Computed values

[r2SCAN+rVV10] InZr2Te4 (space group P2/m, #10): volume = 33 A^3/atom
[r2SCAN+rVV10] BaCuBi (space group P6_3/mmc, #194): volume = 30 A^3/atom; vs measured: volume = 30.43 Å³/atom (diffraction)
[r2SCAN+rVV10] stage-2 lithiated graphite (LiC12): volume = 8 A^3/atom
[r2SCAN+rVV10] Y3PTe2 (space group C2/m, #12): volume = 27 A^3/atom
[r2SCAN meta-GGA] NdMg5Ni (space group Cmcm, #63): volume = 22 A^3/atom; vs measured: volume = 22.02 Å³/atom (293 K, diffraction)
[r2SCAN meta-GGA] Pt3Cu2Al (space group Cmmm, #65): volume = 14 A^3/atom
[r2SCAN meta-GGA] Ni2GaGe (space group P21): volume = 12 A^3/atom
[r2SCAN meta-GGA] La2RhPt3Zn4 (space group P-4m2): volume = 19 A^3/atom
[r2SCAN+U] PaUO4 (space group P4/mmm, #123): volume = 14 A^3/atom
[r2SCAN+rVV10] C2H8NO2P (space group P2_1/c, #14): volume = 8 A^3/atom
[r2SCAN meta-GGA] Ca3CrN4 (space group Pnma, #62): volume = 14 A^3/atom
[r2SCAN meta-GGA] Cu3NbSe2S2 (space group Cmm2, #35): volume = 22 A^3/atom
[r2SCAN meta-GGA] gamma0-Li2ZnSiO4: volume = 10 A^3/atom
[r2SCAN meta-GGA] Mg2AlTi3S8 (space group R-3m, #166): volume = 20 A^3/atom
[r2SCAN meta-GGA] InHfF6 (space group Fm-3m): volume = 20 A^3/atom
[r2SCAN meta-GGA] LuRh4B4 (space group I41/acd): volume = 11 A^3/atom; vs measured: LuRh4B4 (Ccce): volume = 11.36 Å³/atom (diffraction)
[r2SCAN meta-GGA] LaMg2Al (space group Cmcm): volume = 25 A^3/atom
[r2SCAN+rVV10] borcarite (Ca4Mg[B4O6(OH)6](CO3)2): volume = 9 A^3/atom; vs measured: volume = 9.28 Å³/atom (diffraction)
[r2SCAN meta-GGA] Sr3Ir4Si4 (space group Immm, #71): volume = 20 A^3/atom
[r2SCAN meta-GGA] YFe4Zn8 (space group I4/mmm): volume = 15 A^3/atom
[r2SCAN meta-GGA] Y4C2F (space group Imma): volume = 19 A^3/atom
[r2SCAN+rVV10] BaSb2 (space group P2_1/m, #11): volume = 35 A^3/atom
[r2SCAN+rVV10] FrYbS2 (space group R-3m, #166): volume = 29 A^3/atom
[r2SCAN+U] Bi2Ga2Cr2O9 (space group Pbam, #55): volume = 13 A^3/atom